Computed values

Cd$_4$S$_2$SeTe (space group I-4, #82) was studied in Stillinger-Weber (force field), where its bulk modulus B$_0$ equals 54 GPa. Within r2SCAN, AgIn$_2$ (space group Fm-3m, #225) (lattice parameters set to CuIn$_2$ values) is found to have a mean nearest-neighbor separation of 2.728 Å and an average distance from the Ag site to its 8 nearest neighbors of 2.728 Å. β-ruthenium tetraphosphide was studied in r2SCAN, where its calculated band gap equals 1.3 eV. In experiments on it, the band gap is 0.64 eV (h, triclinic, powder, 400 to 550 K, thermal gap, twice the resistivity activation energy, resistivity vs temperature). Within SevenNet-l3i5 (machine-learned potential), CaCuP (space group P6$_3$/mmc, #194) is found to have a volume per atom of 19 Å3/atom. Ge2S3 (space group R-3) (+1% uniaxial strain along [0001]) was studied in rVV10, where its strain energy E$_s$ equals 0.139 meV/atom and its applied uniaxial stress (σ > 0 for tension) equals 0.210 GPa. Cu3Ir4Ge2 (space group P-3m1) was studied in MACE-MPA-0 (machine-learned potential), where its elastic constant C$_{44}$ equals 56.82 GPa, its Hill-averaged Poisson ratio equals 0.388, its polycrystalline longitudinal elastic wave velocity v$_l$ equals 4.587 km/s, its transverse sound velocity v$_t$ of the polycrystalline aggregate equals 1.962 km/s and its Debye temperature from elastic constants equals 277.0 K. Within HSE06, CdZn5Se6 (space group P-4m2) is found to have a calculated direct gap E$_g$,dir of 2.165 eV. Experimentally, CdZn5Se6 (alloy, F-43m) has a band gap of 2.43 eV (295 K, free-exciton photoluminescence). D022 tantalum trialuminide (space group I4/mmm, #139) (+2% (001) biaxial strain) was studied in HSE06, where its N(E) within ~0.2 eV of E$_F$ equals 0.109 states/eV per atom, its strain energy E$_s$ equals 13.02 meV/atom and its mean biaxial stress (tension positive) equals 6.365 GPa.